Simulation summary

PBEsol run on C7 Hf6 Ti1 in R-3m, rhombohedral finished: enthalpy of formation = -1.03 eV atom⁻¹
PBE+D3(BJ) run on NbWS2Te2 in P3m1, -1% uniaxial strain along [1-100] finished: mean lateral strain ε_lat = 0.160 %
PBEsol run on layered perovskite Rb2MgF4 finished: mass per unit volume = 3.992 g/cm3, mean nearest-neighbour (NN) spacing = 2.246 Å, unit-cell edge length a = 4.054 Å, c-axis length = 13.73 Å, average distance from the Mg site to its 6 nearest neighbors = 2.019 Å [observed: a = 4.055, c = 13.79 Å (K2NiF4 type)]
WC run on NbWSe4, sheet, on the lattice of NbWS4 finished: E_vac − EF = 5.40 eV
HSE06 run on BiSbSe2Te, sheet, +2% uniaxial strain along a shortest lattice vector (remark: doubtful) finished: ionisation energy = 5.96 eV
PBE run on Al3 Ni4 Zn1 in P4/mmm, tetragonal finished: N(E) within ~0.2 eV of EF = 0.475 states/eV per atom
PBE run on In1 N6 Sc3 Y2 in Cm, monoclinic, (001)-plane biaxial strain: -1.2% finished: mean atomic volume = 12.7 Å³ per atom
HSE03 run on Ge1 Si2 Sn3 in P3m1, trigonal finished: theoretical lowest direct bandgap = 0.319 eV
r2SCAN run on As1 In3 N1 Sb1 in P3m1, trigonal, (0001)-plane biaxial strain: +0.8% finished: theoretical E_gap = 0.00 eV
PET-MAD-S 1.6+D3(BJ) (machine-learned potential) run on In4 S2 Se1 Te1 in P3m1, trigonal finished: enthalpy of formation = -0.63 eV atom⁻¹
PBE run on Br1 Mg2 P1 in P3m1, trigonal finished: average electron effective mass = 0.21 m_0
LDA run on Mg2 S5 Zn3 in R3m, rhombohedral finished: mean atomic volume = 20.1 Å³ per atom
PBEsol run on Cu1 Li1 O1 in I4/mmm, tetragonal finished: mean atomic volume = 11.1 Å³ per atom [observed: volume = 11.50 Å³/atom (diffraction)]
HSE06 run on 2H-GaSb finished: theoretical lowest direct bandgap = 0.768 eV [observed: GaSb (P63mc): band gap = 0.84 eV (nanostructure, monochromated valence EELS onset)]
PBE run on NbSe2Br2 in C2/m (remark: doubtful) finished: average electron effective mass = 0.55 m_0
PBE run on Ba2 O6 Ti1 Zr1 in Amm2, orthorhombic (remark: doubtful: it includes the strain energy of another functional's geometry) finished: enthalpy of formation = -3.17 eV atom⁻¹
PBEsol run on Mg1 Te4 Zn3 in Amm2, orthorhombic, under biaxial strain of +1.5% in the (001) plane, other dimensions fixed finished: strain energy per atom = 3.180 meV/atom, mean in-plane stress σ∥ (positive = tensile) = 1.486 GPa
PBEsol run on Br1 Fe1 P1 Zn1, two-dimensional (2D) nanosheet (remark: not the ground state; doubtful) finished: E_vac − EF = 5.40 eV
r2SCAN run on C6 Nb5 in P63/mcm, hexagonal finished: N(E) within ~0.4 eV of EF = 0.319 states/eV per atom
PBE run on Hf9 P1 V3 W1 in P63/mmc, hexagonal finished: enthalpy of formation = -0.24 eV atom⁻¹
PBE run on Ba6 Ge1 N2 Te1 in P-6m2, hexagonal finished: mass per unit volume = 5.234 g/cm3, mean nearest-neighbour (NN) spacing = 2.907 Å, unit-cell edge length a = 7.589 Å, c-axis length = 6.693 Å, average distance from the Ge site to its 12 nearest neighbors = 3.914 Å
PW91 run on C2 Ge2 Si3 Ta1 in Pm, monoclinic, +1.6% [100] uniaxial strain finished: N(E) within ~0.2 eV of EF = 0.176 states/eV per atom
PBEsol run on Na1 O2 Sb1 in P4mm, tetragonal, under biaxial strain of +2% in the (110) plane, other dimensions fixed (remark: without LO-TO splitting) finished: highest optical phonon frequency at Γ = 417 1/cm
PET-MAD-S 1.6+D3(BJ) (machine-learned potential) run on La2 O6 Pb1 Ti1 in R-3, rhombohedral, under 1.5 GPa finished: mean atomic volume = 14.5 Å³ per atom
r2SCAN run on La2 O9 Sc2 Y2 in P3m1, trigonal, fixed La2Y2Lu2O9 cell finished: mean nearest-neighbour (NN) spacing = 2.257 Å, average distance from the Sc site to its 4 nearest neighbors = 2.149 Å
SevenNet-l3i5 (machine-learned potential) run on As1 Bi1 Ni2 Zn2 in P4mm, tetragonal (remark: doubtful: it relaxed to a cell whose proportions differ from the given one's by over 8%) finished: elastic constant C44 = 23.63 GPa
PBE run on Ag3 Fe1 in Fm-3m, cubic finished: enthalpy of formation = 0.33 eV atom⁻¹
HSE06@PBE run on orthorhombic GeS in Pnma, -1.5% biaxial strain in the (100) plane, other dimensions held finished: theoretical lowest direct bandgap = 1.507 eV [observed: unstrained GeS (Pnma): smallest direct gap = 1.6 eV (single crystal, room-temperature absorption)]
PBE run on Ba2 O6 Ta1 Zr1 in P4/mmm, tetragonal finished: bulk modulus = 162 GPa
r2SCAN run on ZrHfSi2 in Pmmm (remark: doubtful) finished: mean Fermi velocity ⟨vF⟩ = 4.075 10⁵ m/s
PET-OMat-S (machine-learned potential) run on Ge1 Si1 in R3, rhombohedral finished: bulk modulus = 72 GPa
PET-OMAD-S+D3(BJ) (machine-learned potential) run on tetradymite-type Sb2SeTe2 in R-3m finished: mean atomic volume = 28.0 Å³ per atom [observed: volume = 30.32 Å³/atom (302 K, diffraction)]